With PBEsol, we obtain for HfZn2 (space group Fd-3m) (fixed HfCo2 cell) (remark: doubtful) a Poisson's ratio (Voigt–Reuss–Hill average) of 0.321.
As measured, PbTiO3 (tetragonal perovskite, P4mm) at ambient pressure has a Poisson's ratio of 0.2. As measured, PbTiO3 (P4mm) at ambient pressure has a Debye temperature of 337 K (polycrystal, calorimetric, specific heat). Calculations on PbTiO3 (space group Pm-3m) (at 5 GPa) with rVV10 yield a Poisson's ratio (Voigt–Reuss–Hill average) of 0.283, a longitudinal sound velocity vl (polycrystalline) of 6.388 km s⁻¹, a transverse sound velocity vt of the polycrystalline aggregate of 3.515 km s⁻¹ and a Debye temperature (elastic) of 505.9 K.
Calculations on Ca6AuSiN2 (space group Fm-3m) (fixed Ca6SiGeN2 cell) with r2SCAN yield a Poisson's ratio (Voigt–Reuss–Hill average) of 0.237, a longitudinal sound velocity vl (polycrystalline) of 5.558 km s⁻¹, a transverse sound velocity vt of the polycrystalline aggregate of 3.264 km s⁻¹ and a Debye temperature (elastic) of 384.7 K.
When LiF (Fm-3m) is measured, the Poisson's ratio is 0.225, the longitudinal speed of sound is 7.16 km/s, the transverse speed of sound is 4.31 km/s and the Debye temperature is 730 K. Calculations on rocksalt lithium fluoride with PBE+D4 yield a Poisson's ratio (Voigt–Reuss–Hill average) of 0.217, a longitudinal sound velocity vl (polycrystalline) of 7.263 km s⁻¹, a transverse sound velocity vt of the polycrystalline aggregate of 4.366 km s⁻¹ and a Debye temperature (elastic) of 711.2 K.
Measurements on TlCl (Pm-3m) find a Poisson's ratio of 0.33 (CsCl type, 300 K, Hill average from single-crystal constants, ultrasonic pulse), a longitudinal speed of sound of 2.26 km/s (298 K), a transverse speed of sound of 1.147 km/s (CsCl type, 300 K, Hill average from single-crystal constants, ultrasonic pulse) and a Debye temperature of 124 K. Calculations on B2 thallium(I) chloride with PBEsol yield a Poisson's ratio (Voigt–Reuss–Hill average) of 0.328, a longitudinal sound velocity vl (polycrystalline) of 2.491 km s⁻¹, a transverse sound velocity vt of the polycrystalline aggregate of 1.262 km s⁻¹ and a Debye temperature (elastic) of 140.8 K.
With PBEsol, we obtain for cubic lithium bismuthide a Poisson's ratio (Voigt–Reuss–Hill average) of 0.190.
Calculations on PbZrO3 (space group Pm-3m) (at 5 GPa) with revTPSS yield a Poisson's ratio (Voigt–Reuss–Hill average) of 0.298, a longitudinal sound velocity vl (polycrystalline) of 6.094 km s⁻¹, a transverse sound velocity vt of the polycrystalline aggregate of 3.268 km s⁻¹ and a Debye temperature (elastic) of 451.0 K.
With PBEsol, we obtain for zincblende SiGe a Poisson's ratio (Voigt–Reuss–Hill average) of 0.220, a calculated Vickers hardness (empirical relation) of 8.498 GPa, a longitudinal sound velocity vl (polycrystalline) of 6.339 km s⁻¹, a transverse sound velocity vt of the polycrystalline aggregate of 3.799 km s⁻¹ and a Debye temperature (elastic) of 450.4 K.
Calculations on L12 YTl3 with r2SCAN yield a Poisson's ratio (Voigt–Reuss–Hill average) of 0.353, a longitudinal sound velocity vl (polycrystalline) of 2.660 km s⁻¹, a transverse sound velocity vt of the polycrystalline aggregate of 1.268 km s⁻¹ and a Debye temperature (elastic) of 142.4 K.
With PBEsol, we obtain for ZrNi3 (space group Pm-3m) (fixed TiNi3 cell) a Poisson's ratio (Voigt–Reuss–Hill average) of 0.333, a longitudinal sound velocity vl (polycrystalline) of 6.843 km s⁻¹, a transverse sound velocity vt of the polycrystalline aggregate of 3.428 km s⁻¹ and a Debye temperature (elastic) of 510.3 K.
With PW91, we obtain for AuCu3-type YIn3 (space group Pm-3m) a Poisson's ratio (Voigt–Reuss–Hill average) of 0.305, a longitudinal sound velocity vl (polycrystalline) of 3.474 km s⁻¹, a transverse sound velocity vt of the polycrystalline aggregate of 1.839 km s⁻¹ and a Debye temperature (elastic) of 208.8 K.
With PBE, we obtain for Sc3TlN (space group Pm-3m) a Poisson's ratio (Voigt–Reuss–Hill average) of 0.199, a longitudinal sound velocity vl (polycrystalline) of 5.654 km s⁻¹, a transverse sound velocity vt of the polycrystalline aggregate of 3.465 km s⁻¹ and a Debye temperature (elastic) of 435.2 K.
Measurements on Mg2Ge (Fm-3m) find a Debye temperature of 363 K. With LDA, we obtain for antifluorite Mg2Ge (space group Fm-3m) a Poisson's ratio (Voigt–Reuss–Hill average) of 0.177, a longitudinal sound velocity vl (polycrystalline) of 6.124 km s⁻¹, a transverse sound velocity vt of the polycrystalline aggregate of 3.836 km s⁻¹ and a Debye temperature (elastic) of 455.3 K.
Calculations on K2PtH6 (space group Fm-3m) with PBEsol yield a Poisson's ratio (Voigt–Reuss–Hill average) of 0.277, a longitudinal sound velocity vl (polycrystalline) of 2.938 km s⁻¹, a transverse sound velocity vt of the polycrystalline aggregate of 1.631 km s⁻¹ and a Debye temperature (elastic) of 222.4 K.
With r2SCAN, we obtain for vacancy-ordered double perovskite Rb2SnCl6 (space group Fm-3m) a Poisson's ratio (Voigt–Reuss–Hill average) of 0.269, a longitudinal sound velocity vl (polycrystalline) of 2.840 km s⁻¹, a transverse sound velocity vt of the polycrystalline aggregate of 1.598 km s⁻¹ and a Debye temperature (elastic) of 172.1 K.
With revPBE+D3(BJ), we obtain for magnesium telluride (space group F-43m) a Poisson's ratio (Voigt–Reuss–Hill average) of 0.375, a longitudinal sound velocity vl (polycrystalline) of 3.699 km s⁻¹, a transverse sound velocity vt of the polycrystalline aggregate of 1.656 km s⁻¹ and a Debye temperature (elastic) of 174.7 K.
With r2SCAN+rVV10, we obtain for cubic perovskite rubidium niobate a Poisson's ratio (Voigt–Reuss–Hill average) of 0.228, a longitudinal sound velocity vl (polycrystalline) of 8.027 km s⁻¹, a transverse sound velocity vt of the polycrystalline aggregate of 4.767 km s⁻¹ and a Debye temperature (elastic) of 666.6 K.
In the lab, CoAl (Pm-3m) shows a Debye temperature of 630 K (calorimetric, adiabatic low-temperature calorimetry). With PBE, we obtain for B2 cobalt aluminide a Poisson's ratio (Voigt–Reuss–Hill average) of 0.246, a longitudinal sound velocity vl (polycrystalline) of 7.266 km s⁻¹, a transverse sound velocity vt of the polycrystalline aggregate of 4.218 km s⁻¹ and a Debye temperature (elastic) of 615.6 K.
With PBEsol, we obtain for barium iodide (space group Fm-3m) a Poisson's ratio (Voigt–Reuss–Hill average) of 0.339, a longitudinal sound velocity vl (polycrystalline) of 2.629 km s⁻¹, a transverse sound velocity vt of the polycrystalline aggregate of 1.297 km s⁻¹ and a Debye temperature (elastic) of 121.7 K.
Experimentally, SrZrO3 (Pnma) has a Poisson's ratio of 0.25. Calculations on cubic SrZrO3 (space group Pm-3m) with RPBE yield a Poisson's ratio (Voigt–Reuss–Hill average) of 0.245, a longitudinal sound velocity vl (polycrystalline) of 7.165 km s⁻¹, a transverse sound velocity vt of the polycrystalline aggregate of 4.166 km s⁻¹ and a Debye temperature (elastic) of 559.1 K.
In experiments on CsPbCl3 (Pm-3m), the Poisson's ratio is 0.373 (cubic perovskite, 323 K, Hill average of single-crystal constants, pulse ultrasonic elastic constants), the longitudinal speed of sound is 2.594 km/s (cubic perovskite, 323 K, isotropic Hill average from single-crystal constants, pulse ultrasonic elastic constants), the transverse speed of sound is 1.166 km/s (cubic perovskite, single crystal, 323 K, isotropic Hill average from single-crystal elastic constants, ultrasonic pulse) and the Debye temperature is 119 K (cubic perovskite, 323 K, from elastic constants, from Hill average velocities, pulse ultrasonic elastic constants). With SCAN, we obtain for cubic perovskite cesium lead trichloride a Poisson's ratio (Voigt–Reuss–Hill average) of 0.319, a longitudinal sound velocity vl (polycrystalline) of 3.177 km s⁻¹, a transverse sound velocity vt of the polycrystalline aggregate of 1.637 km s⁻¹ and a Debye temperature (elastic) of 165.6 K.
Experimentally, SrHfO3 (orthorhombic perovskite, Pnma) has a longitudinal speed of sound of 6118 m/s (ceramic, 298 K, 91% dense, ultrasonic pulse-echo), a transverse speed of sound of 3531 m/s (ceramic, 298 K, 91% dense, ultrasonic pulse-echo) and a Debye temperature of 490 K (ceramic, from elastic constants, 91% dense, ultrasonic pulse-echo). Calculations on cubic perovskite strontium hafnate with PBEsol yield a Poisson's ratio (Voigt–Reuss–Hill average) of 0.248, a longitudinal sound velocity vl (polycrystalline) of 6.504 km s⁻¹, a transverse sound velocity vt of the polycrystalline aggregate of 3.763 km s⁻¹ and a Debye temperature (elastic) of 518.8 K.
Calculations on cubic CsPbF3 (space group Pm-3m) with PBEsol yield a Poisson's ratio (Voigt–Reuss–Hill average) of 0.330, a longitudinal sound velocity vl (polycrystalline) of 3.406 km s⁻¹, a transverse sound velocity vt of the polycrystalline aggregate of 1.715 km s⁻¹ and a Debye temperature (elastic) of 203.2 K.
Measurements on GaAs (F-43m) find a Poisson's ratio of 0.24, a Vickers hardness of 6.8 GPa (load 0.5 N, 295 K), a longitudinal speed of sound of 5150 m/s, a transverse speed of sound of 3.35 km/s (single crystal, 300 K, piezoelectrically active shear mode) and a Debye temperature of 344 K (zincblende, 300 K). With PBEsol, we obtain for zincblende gallium(III) arsenide a Poisson's ratio (Voigt–Reuss–Hill average) of 0.242, a calculated Vickers hardness (empirical relation) of 6.520 GPa, a longitudinal sound velocity vl (polycrystalline) of 4.898 km s⁻¹, a transverse sound velocity vt of the polycrystalline aggregate of 2.857 km s⁻¹ and a Debye temperature (elastic) of 333.2 K.